| Formula | Space group | System | Functional | Result | experimental value |
|---|---|---|---|---|---|
| C2H6Zn | P2_1/c, No. 14 | at 2 GPa | HSE06+D3 | lattice constant a 3.724 Å; lattice constant c 7.067 Å; density 2.082 g/cm³; mean distance to the nearest neighbour 1.185 Å; shortest distance from C to its first shell of neighbours 1.090 Å; longest distance from C to its first shell of neighbours 1.092 Å | C2H6Zn (P21/c): a = 7.457 Å (single crystal, 150 K, single-crystal X-ray diffraction, on the paper's own axes) |
| 36H-SiC | P3m1 | -1.5% biaxial strain in the (0001) plane | DFT-LDA | theoretical smallest direct gap 2.886 eV | unstrained SiC (cubic, F-43m): smallest direct gap = 6.0 eV (300 K) |
| La3Fe2Ge2 | Immm, No. 71 | - | HSE03+SOC | theoretical band gap 0.00 eV | - |
| In5C3N | P63mc | +1.5% biaxial strain in the (10-10) plane, other dimensions held | r2SCAN meta-GGA | energy relative to the unstrained cell 5.144 meV/atom; mean in-plane stress, positive in tension 3.399 GPa | - |